At the r2SCAN+U level, MgV2O4 [I41/a] (remark: without scattering by spins) shows an a-axis lattice thermal conductivity κ_lat at 300 K (r2SCAN+U, phonon BTE) of 34.83 W/(m·K), a b-axis lattice thermal conductivity κ_l at T = 300 K from Boltzmann transport theory at the r²SCAN+U level of 34.83 W/(m·K), a c-axis lattice thermal conductivity at 300 K from the Boltzmann transport equation with r2SCAN+U of 36.27 W/(m·K), a lattice thermal conductivity along the most conductive direction at 300 K (BTE, r2SCAN+U) of 36.27 W/(m·K) and a r2SCAN+U BTE mean phonon thermal conductivity at 300 K neglecting phonon-isotope scattering of 35.54 W/(m·K).
At the isotropic Eliashberg theory in r2SCAN level, SrErCd4 [No. 191] shows a r2SCAN superconducting transition temperature from isotropic Eliashberg theory of 0.0 K.
At the DFT (r2SCAN) level, the (10-1) surface of LiV3O8 [P21/m] (remark: may be polar) shows a surface energy of 0.70 J m⁻².
At the r2SCAN+rVV10 level, Ca3Al2O6 [No. 139] shows an E_f of -3.31 eV/atom. In the lab, Ca3Al2O6 (amorphous) shows a formation enthalpy of -849 kcal/mol.
At the r2SCAN+U level, CsBaCoF6 [No. 216] shows a cell volume per atom of 16.2 Å^3/atom.
At the r2SCAN+DMFT at 600 K with a fixed double counting, paramagnetic, with an assumed rate for phonons level, Fe3Si [No. 221] shows a DMFT resistivity in the paramagnetic state at 600 K of 85 uOhm cm.
At the hybrid DFT (HSE06) level, BaPbGeO5 [No. 15] shows a theoretical band gap E_g of 2.58 eV.
According to r2SCAN+U, α-MnO2 has a mass per unit volume of 4.27 g/cc and an energy relative to competing phases of 8 meV/atom. Measurements on MnO2 (I4/m) find a density of 4.21 g/cm³ (α).
According to hybrid DFT (HSE06), double perovskite LiLa2SbO6 has a lattice contribution to the thermal conductivity at 300 K, maximum over all directions (Boltzmann transport, HSE06) of 2.58 W/(m·K).
At the DFT (r2SCAN) level, Fe3Rh5 [No. 65] shows an E_f of -0.12 eV/atom.
According to B3LYP, Ti2SiO6 [P-31m] has a theoretical minimum vertical gap between the valence and conduction bands of 3.95 eV, a mass per unit volume of 4.36 g/cc and an energy relative to competing phases of 350 meV/atom.
At the r2SCAN+rVV10 level, CaAg2S2 [No. 141] shows a cell volume per atom of 21.1 Å^3/atom.
At the DFT (r2SCAN) level, the Ca3Nb4O12F2(12-32) surface [No. 166] shows a surface energy of 1.04 J m⁻².
According to G0W0@r2SCAN, CaSn2O3 [No. 62] (start: r²SCAN) has a lowest direct r2SCAN+G0W0 bandgap of 2.64 eV and a difference between the direct and fundamental band gaps (G0W0 from r2SCAN) of 0.10 eV.
According to hybrid DFT (HSE06), Ba3Sr4O7 [No. 166] has a theoretical minimum vertical gap between the valence and conduction bands of 4.05 eV and a theoretical E_gap with SO coupling of 3.99 eV.
At the r2SCAN+rVV10 level, PtTh3Te2 [P4/mmm] (remark: the magnetic order is undecided) shows a maximum on-site magnetic moment of 0.26 μB, a spontaneous magnetization of 0.00 T, an absolute value of the spin polarization at E_F of 0.00 % and an energy of the lowest non-ferromagnetic order relative to the ferromagnetic state of -2 meV per magnetic atom.
According to r2SCAN, harmonic, Nb3Ge2 [No. 127] has a lowest zone-centre optical mode frequency calculated with r2SCAN (negative if imaginary) of 78 cm-1, an ω_max(Γ) (r2SCAN, no LO-TO splitting) of 288 cm-1, a r2SCAN minimum phonon frequency ω_min over cell-doubling modes (< 0 if imaginary) of 68 cm-1, a frequency of the leading phonon instability in r²SCAN (negative, 0 if no mode is unstable) of 0 cm-1, a r²SCAN maximum phonon frequency ω_max of 295 cm-1 and a r²SCAN mean phonon frequency of 186 cm-1.
At the DFT (r2SCAN) level, wurtzite-derived Mg2PN3 shows a theoretical band gap E_g of 4.29 eV. Experimentally, Mg2PN3 (Cmc21) has an optical gap of 5.0 eV (at an unstated temperature, by diffuse reflectance spectroscopy).
At the r2SCAN+rVV10 level, CuCdGaS3 [No. 9] (temperature: 300) shows a κ_L along the highest-κ direction at 300 K (r2SCAN, BTE) of 5.37 W/(m·K), an isotopically pure average lattice thermal conductivity at 300 K (r2SCAN, BTE) of 4.80 W/(m·K), a r2SCAN BTE 4ph share of heat-carrying phonon scattering at T = 300 K of 16.0 %, a thermal-conductivity-weighted median phonon mean free path at 300 K from r2SCAN BTE calculations of 156.8 nm, a κ_L along a at 300 K (BTE, r2SCAN) of 4.82 W/(m·K) and a phonon thermal conductivity along b at 300 K from r²SCAN Boltzmann transport calculations of 4.51 W/(m·K).
According to Boltzmann equation in r2SCAN, LaZn3As3 [No. 62] has a relative coherence contribution to the lattice thermal conductivity at 300 K (BTE, r2SCAN) of 12.65 %, an anisotropy factor κ_lat(max)/κ_lat(min) at T = 300 K from the BTE with the r2SCAN meta-GGA of 2.29, a minimum over directions of the lattice thermal conductivity κ_l at 300 K from r2SCAN Boltzmann transport of 1.21 W/(m·K), a mean phonon Γ/ω at 300 K (r2SCAN BTE) of 2.73 % and an isotropic average of the lattice thermal conductivity tensor at 300 K (Boltzmann transport, r2SCAN meta-GGA) of 1.85 W/(m·K).
At the DFT (r2SCAN) level, the MnCu4In(0001) surface [No. 186] shows a surface energy of 1.53 J m⁻².
At the DFT (r2SCAN) level, the (110) surface of MgCr2Se4 [Fd-3m] shows a surface energy of 0.82 J m⁻².
According to hybrid DFT (HSE06), Hg3SeS2 [No. 9] has a cell volume per atom of 27.1 Å^3/atom.
At the DFT (r2SCAN) level, Y5BSe4 [No. 87] shows a rigidity modulus of 52 GPa and a modulus of elasticity in tension of 128 GPa.